Calculated properties

PET-MAD-S 1.6 (machine-learned potential) run on RuB2 (ruthenium diboride) (Pmmn, #59), -1.6% uniaxial strain parallel to [100] finished: volume per atom = 8.9 A^3/atom [experiment: unstrained RuB2 (Pmmn): volume = 8.97 Å³/atom (diffraction)]
PBEsol run on CaF2 (Fm-3m) finished: volume per atom = 13.2 A^3/atom [experiment: volume = 13.59 Å³/atom (diffraction)]
r2SCAN run on Ta2NbVO10 (Pm) finished: volume per atom = 13.5 A^3/atom
MACE-MPA-0+D3(BJ) (machine-learned potential) run on GaTiTaO6 (P42nm, #102) finished: volume per atom = 10.8 A^3/atom
PET-MAD-S 1.6 (machine-learned potential) run on AlBN2 (P3m1, #156), +1% isotropic strain within the (0001) plane finished: volume per atom = 8.3 A^3/atom
r2SCAN run on Hf3ZrO8 (P1, #1) finished: volume per atom = 11.2 A^3/atom
PBEsol run on Au2ClBr (Amm2) finished: volume per atom = 20.8 A^3/atom
SevenNet-0+D3(BJ) (machine-learned potential) run on Pb2ZrSnO6 (Cm, #8) finished: volume per atom = 14.4 A^3/atom